crystal; symmetry; system; functional; remark; result; experimental value
hexagonal Co2Mo3Ni; P-6m2; in the unit cell of Mo3Ru2Ni; r2SCAN; doubtful; net spin moment 0.4 μB per atom; -
fcc Ag; -; uniaxial strain ∥ [111]: +0.8%; HSE06; -; computed E_gap 0.0 eV; unstrained Ag (Fm-3m): band gap 0 eV (a metal, no gap)